| formula | space group | case | measured | method | remark | result |
|---|---|---|---|---|---|---|
| Zr3TiO8 | I-42m, no. 121 | neutral vacant O site (Va_O) (4-fold site), cell size N_atoms = 24 | - | PBEsol | - | largest shift of a host atom 0.234 Å |
| CoFe | Cmmm, no. 65 | - | CoFe (CsCl type (B2), Pm-3m): saturation moment per atom 2.35 μB (atomically ordered) | PBEsol | - | net magnetic moment 2.2 μB per atom |
| CsKO | F-43m, no. 216 | - | - | r2SCAN | - | calculated smallest direct gap 2.816 eV |
| NbMoS4 | Pmma | neutral F interstitial, 24-atom cell, from the pure elements | - | PET-MAD-S 1.6 (machine-learned potential) | doubtful: it includes the strain energy of another functional's geometry | formation energy -0.3 eV |
| HfZrTi6N8 | P2/m, no. 10 | - | - | r2SCAN | - | density 6.866 g/cm³; mean distance to the nearest neighbour 2.147 Å; lattice constant a 5.302 Å; lattice constant b 3.061 Å; lattice constant c 10.12 Å; β of the conventional cell 99.98 ° |
| Ni2MnGa | I4/mmm, no. 139 | (100) slab, film thickness 7.5 Å | - | PBEsol | - | work function 4.6 eV |
| wurtzite tin monocarbide | P6_3mc, no. 186 | (11-20) slab, 3.5 Å layer with hydrogen surface passivation | - | vdW-DF-cx | - | calculated smallest direct gap 4.229 eV |
| baddeleyite titanium(IV) oxide | - | - | TiO2 (anatase, I41/amd): smallest direct gap 3.98 eV (experiment quoted from earlier work) | HSEsol | - | calculated smallest direct gap 3.821 eV |
| AgCd | R-3m, no. 166 | - | - | PBEsol | - | lattice constant a 4.681 Å; lattice constant c 5.753 Å; density 10.05 g/cm³; mean distance to the nearest neighbour 2.868 Å; mean distance from Cd to its 8 nearest neighbours 2.870 Å |
| Sn4C3Ge | R3m, no. 160 | - | - | PBE+D3(BJ) | doubtful: it includes the strain energy of another functional's geometry | formation energy 0.8 eV per atom |
| Fe2CoNi | Cmcm, no. 63 | - | - | PBEsol | doubtful: it includes the strain energy of another functional's geometry | formation energy 0.0 eV per atom |
| Si2CGe | R3m | neutral C-on-Si antisite (next to 1 C), 28-atom cell | - | PBEsol | - | density of states within about 0.4 eV of the Fermi level 0.091 states/eV per atom |
| ZnCd3O4 | Pm-3m, no. 221 | - | - | PBEsol | doubtful: the cell and its end members may not have kept one structure | energy of mixing from CdO and ZnO in the Fm-3m structure 70.32 meV/atom |
| Bi3SbSe2Te4 | Cm, no. 8 | (010) slab, film thickness 4.3 Å | - | PBE | - | electron affinity 3.3 eV |
| Zr4CN3 | P2/m | - | - | revTPSS | - | density of states within about 0.4 eV of the Fermi level 0.280 states/eV per atom |
| lonsdaleite (carbon) | P6_3/mmc, no. 194 | (10-10) slab, 13.1 Å layer with hydrogen surface passivation | - | PBE | - | electron affinity 1.0 eV |
| Nb3VSe8 | P3m1, no. 156 | neutral vanadium antisite on the Nb site (site 3 of 3), cell size N_atoms = 36 | - | PBE+D3(BJ) | - | density of states within about 0.4 eV of the Fermi level 0.617 states/eV per atom; spin polarisation near the Fermi level -11.36 %; net spin moment of the cell 5.136 μB; largest spin moment on one atom 0.998 μB |
| Ga5ScN6 | R3, no. 146 | neutral native N interstitial (N_i), vs. pure elements, 24 atoms/cell | - | r2SCAN | - | formation energy 3.3 eV |
| trigermanium tetranitride | P31c, no. 159 | neutral vacant N site (Va_N) (site 2 of 4), cell size N_atoms = 28 | - | PBE | - | mean outward shift of the defect site's first shell of neighbours -0.070 Å; largest shift of a host atom 0.127 Å |
| sodium metathioborate | P2_1/c, no. 14 | (110) slab, film thickness 8.5 Å | - | RPBE | - | electron affinity 2.9 eV |
| CsLuAsBr | P-6m2, no. 187 | - | - | PBEsol | - | lattice constant a 4.245 Å; lattice constant c 16.59 Å |
| hafnium titanate | I4_1/a, no. 88 | - | - | SevenNet-l3i5 (machine-learned potential) | - | volume 11 Å³ per atom |
| LaSbTe | P4/nmm | - | - | PET-OMAD-S (machine-learned potential) | - | formation energy -1.1 eV per atom |
| SrCa | Pmma | - | - | LDA | - | density of states within about 0.4 eV of the Fermi level 1.181 states/eV per atom; energy of mixing from Sr and Ca in the P63/mmc structure 7.688 meV/atom |
| Si2GeN4 | P2_1/m, no. 11 | - | - | HSE06 | - | calculated band gap 5.3 eV |
| RuFe2 | Fmmm, no. 69 | (001) slab, film thickness 18.7 Å | - | PBE | - | work function 4.6 eV |
| NiCuSb2 | P-3m1, no. 164 | (10-10) slab, film thickness 14.0 Å | - | AM05 | - | density of states within about 0.2 eV of the Fermi level 0.442 states/eV per atom |
| fcc copper | - | neutral interstitial N (N_i), vs. pure elements, 27 atoms/cell | - | r2SCAN | doubtful | formation energy 2.0 eV |
| zinc monoselenide | - | (110)-oriented film, around 8 angstroms thick, outermost selenium swapped out for oxygen | - | PBEsol | - | electron affinity 5.0 eV |
| orthorhombic lanthanum scandium oxide | - | (100) slab, film thickness 5.8 Å | - | PBEsol | - | surface energy 1.1 J/m² |
| rock salt lead monoselenide | Fm-3m, no. 225 | (001) slab, film thickness 9.2 Å | - | PBE | doubtful: it includes the strain energy of another functional's geometry | surface energy 0.2 J/m² |
| Pd5In3 | Pbam, no. 55 | Al replacing In (Al_In) (next to 4 In and 8 Pd), 16.7% Al doping | - | PBE | - | lattice constant a 5.695 Å; lattice constant b 11.21 Å; lattice constant c 4.226 Å; mean distance from the doped site to its 12 nearest neighbours 2.859 Å; change in volume per atom -2.428 % |